Calculated properties

Within PET-OMat-S (machine-learned potential), AgInCdSiSe4 (space group #82) is found to have a V/N of 30 Å^3/atom.
LaFeIrSi2 (space group #119) was studied in MACE-MPA-0 (machine-learned potential), where its V/N equals 17 Å^3/atom.
antifluorite Mg2Ge (space group #225) (+2% uniaxial strain along [001]) was studied in DFT-PBEsol, where its V/N equals 22 Å^3/atom.
Ru5Ni2Ge4 (space group #156) was studied in PET-OMat-S (machine-learned potential), where its V/N equals 14 Å^3/atom.
NaCdI3 (space group #148) (+2% biaxial strain in the (0001) plane) was studied in vdW-DF2, where its V/N equals 41 Å^3/atom.
Within PET-OMat-S (machine-learned potential), CoPdZnO4 (space group #74) is found to have a V/N of 11 Å^3/atom.
MoMg6 (space group #225) was studied in DFT-HSE06, where its V/N equals 22 Å^3/atom.
Within DFT-r2SCAN, YPd4Cu2Si (space group #166) (-0.75% biaxial strain in the (0001) plane) is found to have a V/N of 15 Å^3/atom.
Cu3AgZn2Si2Se8 (space group #5) was studied in PET-OMAD-S (machine-learned potential), where its V/N equals 21 Å^3/atom.
Within DFT-r2SCAN, MgPd6In (space group #123) is found to have a V/N of 16 Å^3/atom.
CaCd3Se2Te2 (space group #156) was studied in DFT-HSE06, where its V/N equals 34 Å^3/atom.
Within MACE-MPA-0+D3(BJ) (machine-learned potential), CaAu2GeS2Se2 (space group #5) is found to have a V/N of 24 Å^3/atom.
Experimentally, C10H16O5 (P1) at ambient pressure has a volume of 8.60 Å³/atom (200 K, diffraction). Within r²SCAN+D3(BJ), C10H16O5 (space group #1) (at 2 GPa) is found to have a V/N of 7 Å^3/atom.
ZrGe (space group P63/mmc) was studied in TPSS, where its V/N equals 21 Å^3/atom.
Within DFT-HSE06, NiPdIn2 (space group #25) is found to have a V/N of 16 Å^3/atom.
Within DFT-r2SCAN, Cd3BeTe4 (space group #160) is found to have a V/N of 32 Å^3/atom.
Within DFT-r2SCAN, CoPtPdSi3 (space group #99) (at 20 GPa) is found to have a V/N of 12 Å^3/atom.
Au2N4TeSe (space group #2) (P-1 order with 67% unlike pairs) was studied in r²SCAN+D3(BJ), where its V/N equals 24 Å^3/atom.
Within PET-OMat-S (machine-learned potential), SnCdS2 (space group P-3m1) is found to have a V/N of 23 Å^3/atom.
Experimentally, CO2 (Pa-3) has a volume of 14.82 Å³/atom (150 K, diffraction). Within optB88-vdW, CO2 (space group #136) is found to have a V/N of 14 Å^3/atom.
Within rev-vdW-DF2, W2Mo2Se3Te5 (space group Cm) (at 8 GPa) is found to have a V/N of 21 Å^3/atom.
Mg2NCl (space group #187) was studied in rev-vdW-DF2, where its V/N equals 18 Å^3/atom.
Sc4CuAuAg6 (space group #107) was studied in r²SCAN+rVV10+SOC, where its V/N equals 18 Å^3/atom.
TaNbC2 (space group P-6m2) was studied in optB88-vdW, where its V/N equals 11 Å^3/atom.